[DFT (PBE)] InAl2As2Sb (space group I-4m2), on the lattice of InAl2P2Sb: calculated band gap = 0.82 eV
[r2SCAN+D3(BJ)] GeC (space group R-3m): calculated band gap = 0.62 eV
[GW (G0W0 from PBE)] α-quartz SiO2, P = 8 GPa: calculated band gap = 9.31 eV; vs lab value: SiO2 (quartz, P3121) at ambient pressure: band gap 9.0 eV (approximate)
[LDA (VWN)] LiBr (space group No. 225), lattice parameters set to LiCl values: calculated band gap = 5.46 eV; vs lab value: unstrained LiBr (NaCl structure, Fm-3m): band gap 7.6 eV
[DFT (LDA)] fluorite-type BaF2, under uniaxial strain of +3% in the [110] direction: calculated band gap = 6.69 eV; vs lab value: unstrained BaF2 (Fm-3m): band gap 10.5 eV
[revPBE+D3(BJ)] wurtzite BAs (space group No. 186): calculated band gap = 1.26 eV; vs lab value: BAs (zincblende, F-43m): band gap 1.82 eV
[HSE06@PBE] Rb2AgBiCl6 (space group Fm-3m), on the lattice of Cs2AgBiCl6: calculated band gap = 2.87 eV
[r2SCAN+rVV10] zinc-blende GaAs (space group F-43m), at 6 GPa: calculated band gap = 1.54 eV; vs lab value: GaAs (F-43m) at ambient pressure: band gap 1.43 eV (bulk)
[GW (G0W0 from PBE)] half-Heusler TaCoSn: calculated band gap = 1.27 eV
[GW (G0W0 from PBE)] Be2C (space group Fm-3m), -1.5% biaxial strain in the (001) plane: calculated band gap = 1.87 eV
[hybrid DFT (HSE06)] 3C-SiC, +4.5% uniaxial deformation along [111], cell otherwise fixed: calculated band gap = 2.11 eV; vs lab value: unstrained SiC (3C, F-43m): band gap 2.2 eV (298 K)
[DFT (PBEsol)] K4SeS (space group No. 123): calculated band gap = 2.22 eV
[DFT (PBEsol)] Li3As (space group No. 194): calculated band gap = 0.56 eV
[GW (G0W0 from PBE)] rock salt NaCl: calculated band gap = 8.11 eV; vs lab value: band gap 8.6 eV (NaCl structure)
[SCAN] zinc blende CdTe (space group No. 216), ε_biax = +0.5% in the (001) plane: calculated band gap = 0.97 eV; vs lab value: unstrained CdTe (sphalerite, F-43m): band gap 1.5 eV (at Γ)
[PBE0] InAl3N4 (space group P3m1): calculated band gap = 3.31 eV
[AM05] MoAg (space group No. 129), lattice parameters set to ZrAg values: calculated band gap = 0.00 eV
[hybrid DFT (HSE06)] antifluorite Rb2Se, P = 2 GPa: calculated band gap = 2.99 eV
[hybrid DFT (HSE06)] InAl2As3 (space group No. 156): calculated band gap = 1.71 eV
[GW (G0W0 from PBE)] parascandolaite (KMgF3): calculated band gap = 11.37 eV
[GW (G0W0 from PBE)] zinc blende ZnS, (001) plane strained biaxially by +2.4%, remaining dimensions unchanged: calculated band gap = 3.09 eV; vs lab value: unstrained ZnS (β, F-43m): band gap 3.54 eV (300 K)
[DFT (r2SCAN)] galena (PbS) (space group Fm-3m): calculated band gap = 0.70 eV; vs lab value: band gap 0.41 eV (direct)
[DFT (PBEsol)] SrTl (space group No. 221): calculated band gap = 0.00 eV
[HSE06@PBE] cassiterite (SnO2), ε_biax = -3% in the (001) plane: calculated band gap = 3.04 eV; vs lab value: unstrained SnO2 (P42/mnm): band gap 3.6 eV (300 K, optical)